First-principles data

LiCmW2O8 (space group P-1, No. 2)
functional: r²SCAN
atomic volume: 13 Å³ per atom

CsRbSiOSeS (space group C2/m, No. 12)
functional: r2SCAN+rVV10
atomic volume: 30 Å³ per atom

C7H8N2S (space group P2_1/c, No. 14)
functional: r2SCAN+rVV10
atomic volume: 9 Å³ per atom

Nb12VAl3 (space group Pmmm, No. 47)
functional: r²SCAN
atomic volume: 17 Å³ per atom

VRu5Ga4 (space group P4/mmm, No. 123)
functional: r²SCAN
atomic volume: 13 Å³ per atom

FeAuI4 (space group I-4, No. 82)
functional: r2SCAN+U+rVV10
atomic volume: 37 Å³ per atom

NH5FeP3O10 (space group C2/c, No. 15)
functional: r2SCAN+U
atomic volume: 11 Å³ per atom

Ti3VNi12 (space group P4/mmm)
functional: r²SCAN
atomic volume: 11 Å³ per atom

Zr10GeBi6 (space group P-31m, No. 162)
functional: r²SCAN
atomic volume: 23 Å³ per atom

HoAlF6 (space group Fm-3m, No. 225)
functional: r²SCAN
atomic volume: 16 Å³ per atom

Na3Fe2S4 (space group Pnma)
functional: r²SCAN
atomic volume: 21 Å³ per atom
observed: volume 21.00 Å³/atom (diffraction)

Zr3NiPd3As4 (space group Pm, No. 6)
functional: r²SCAN
atomic volume: 18 Å³ per atom

C21H15BrO (space group Cc, No. 9)
functional: r2SCAN+rVV10
atomic volume: 10 Å³ per atom

ZrNbV2Ge2 (space group P4mm, No. 99)
functional: r²SCAN
atomic volume: 16 Å³ per atom

La2Ir3ZnAl4 (space group P-4m2)
functional: r²SCAN
atomic volume: 19 Å³ per atom

CoNi8Cu2 (space group C2/m, No. 12)
functional: r²SCAN
atomic volume: 11 Å³ per atom